Computed values

Zr₅P₂S₄ (space group R3̄m, #166)
functional: r²SCAN+rVV10
phosphorus electric field gradient (V_zz): -0.07 ×10²¹ V/m²
electric field gradient asymmetry η at the phosphorus nucleus: 0.00

Sr₆SbP₃ (space group P2₁/m, #11)
functional: r²SCAN+rVV10
B_0: 38 GPa

MoTaB₃ (space group Cmcm, #63)
functional: r²SCAN
shortest B–B bond length: 1.79 Å
closest Mo–B contact distance: 2.27 Å
closest Ta–B contact distance: 2.41 Å

PdHgNa₂Cl₆ (space group P1, #1)
functional: r²SCAN+rVV10
Bader volume averaged over Na sites: 9.4 Å³
Bader volume averaged over Hg sites: 21.8 Å³
Bader volume averaged over Pd sites: 17.7 Å³
Bader volume averaged over Cl sites: 31.1 Å³

cubic perovskite PuBaO₃
functional: r²SCAN+U
ΔE_f: -3.34 eV/atom
experiment: PuBaO3 (Pnma): formation enthalpy = -1661 kJ/mol (a second-law value, by Knudsen-cell mass spectrometry)

NpMgK₂Se₄ (space group P2/m, #10)
functional: r²SCAN+rVV10
electron effective mass along [010]: 5.0 m_0

Ca₆Sb₂ON (space group Fm3̄m, #225)
functional: r²SCAN
Ca-3d N(E_F) per eV per Ca atom: 0.29
Sb-5s N(E_F) per eV per Sb atom: 0.009
Sb-5p N(E_F) per eV per Sb atom: 0.035
O-2p N(E_F) per eV per O atom: 0.003
N-2p N(E_F) per eV per N atom: 0.004

Tl₂KCsCl₈ (space group I4̄, #82)
functional: r²SCAN+rVV10
cesium electric field gradient (V_zz): 0.056 ×10²¹ V/m²
electric field gradient asymmetry η at the cesium nucleus: 0.00
magnitude of e²qQ/h at the Cs site: 0.0046 MHz
highest Cs NQR frequency: 0.001 MHz
potassium electric field gradient (V_zz): 0.169 ×10²¹ V/m²
electric field gradient asymmetry η at the potassium nucleus: 0.00

AcSAt (space group R3̄m, #166)
functional: HSE06
calculated bandgap: 3.61 eV

Ga₅Ag (space group Cmmm, #65)
functional: r²SCAN
Ag 4d PDOS per atom integrated over occupied states: 9.7
normalized first moment of the occupied Ag 4d projected density of states about E_F: -5.32 eV
Ga 4s PDOS per atom integrated over occupied states: 1.2
normalized first moment of the occupied Ga 4s projected density of states about E_F: -5.34 eV
Ga 4p PDOS per atom integrated over occupied states: 1.9
normalized first moment of the occupied Ga 4p projected density of states about E_F: -4.37 eV

Cs2Sr(TeO3)2 (space group R-3m)
functional: r²SCAN
effective mass of electrons: 1.90 m_0

Sn₄Al₂Sr₃ (space group C2/m, #12)
functional: r²SCAN
closest Al–Sn contact distance: 2.74 Å
closest Sr–Sn contact distance: 3.33 Å

HgAcRbSe₃ (space group P2₁/m, #11)
functional: r²SCAN+rVV10
calculated minimum vertical band gap in the presence of SOC: 1.42 eV

SnS₂O₆ (space group P2₁/c, #14)
functional: r²SCAN
ΔE_f: -1.34 eV/atom

Ca₃Rh₂Se₆O₁₈ (space group R3̄c, #167)
functional: r²SCAN
ΔE_f: -1.49 eV/atom

NiIr3 (space group C2/m)
functional: r²SCAN
real part of the dielectric function at 633 nm: -26
imaginary dielectric function ε_2(633 nm): 37